IrCo₂Ni [R3̄m]; r2SCAN+rVV10 (remark: not the ground state; doubtful: it includes the strain energy of another functional's geometry); E_form: 0.1 eV atom⁻¹
cubic GeTiO₃; PBE; E_form: -2.0 eV atom⁻¹
δ-tantalum mononitride; PBEsol; E_form: -1.1 eV atom⁻¹ [observed: TaN (phase not stated): formation enthalpy = -1.308 eV/atom (298 K)]
CaCo2O4 [Cmcm]; PBE (remark: doubtful: it includes the strain energy of another functional's geometry); E_form: -1.4 eV atom⁻¹
ordered Ga₀.₂Al₀.₈As [Imm2]; PBE; E_form: -0.5 eV atom⁻¹
crednerite (CuMnO₂); PBEsol (remark: not the ground state); E_form: -1.2 eV atom⁻¹
CoNiCuAl [I4̄m2]; PBEsol; E_form: -0.2 eV atom⁻¹
La2FeCoSi2 [P-4m2]; PBEsol; E_form: -0.7 eV atom⁻¹
Ge₂Bi₂Te₅ [Cm]; PBEsol; E_form: -0.1 eV atom⁻¹ [observed: Ge2Bi2Te5 (P-3m1): formation enthalpy = -210 kJ/mol (powder, 298 K, EMF of concentration cells)]
lacunar spinel Mo₄AlS₈ [F4̄3m]; PBEsol; E_form: -0.9 eV atom⁻¹
GaVC₂ [P6₃mc]; RPBE (remark: doubtful: it includes the strain energy of another functional's geometry); E_form: 0.3 eV atom⁻¹
ScGaAl2N4 [Pm]; MACE-MPA-0 (machine-learned potential); E_form: -1.2 eV atom⁻¹
Zr₃TaC₄ [Pm3̄m]; PW91; E_form: -0.9 eV atom⁻¹
ScTiCN [R3m]; PBEsol (remark: doubtful: it includes the strain energy of another functional's geometry); E_form: -1.5 eV atom⁻¹
Sn3C2Ge [Cm]; PBEsol; E_form: 0.7 eV atom⁻¹
Fe6CoMnNi2 [P4mm]; rSCAN (remark: doubtful: it includes the strain energy of another functional's geometry); E_form: 0.1 eV atom⁻¹